DFT results

vdW-DF-cx run on AuCl3 [P2_1/c] finished: calculated bandgap = 1.18 eV
DFT-PBEsol run on EuGe2-type SrGe2 finished: calculated bandgap = 0.00 eV
revTPSS run on CsBi3Se5 [Pnma] finished: calculated bandgap = 1.08 eV
r2SCAN0 run on NaInTe2 [I4/mcm], on the r2SCAN+rVV10 structure finished: calculated bandgap = 2.18 eV
AM05 run on Rb(H2SeO3)(HSeO3) [P2_12_12_1] finished: calculated bandgap = 4.32 eV; vs observed: optical gap 4.84 eV (single crystal, 293 K, optical absorption edge)
r2SCAN0 run on chalcopyrite CdGeAs2, on the r2SCAN+rVV10 structure finished: calculated bandgap = 1.30 eV; vs observed: band gap 0.57 eV
PBE+D3 run on perovskite KMgF3 [Pm-3m] finished: calculated bandgap = 7.16 eV
DFT (r2SCAN) run on Ruddlesden–Popper Sr3Ti2O7 [I4/mmm] finished: calculated bandgap = 2.35 eV; vs observed: band gap 3.2 eV (layered perovskite)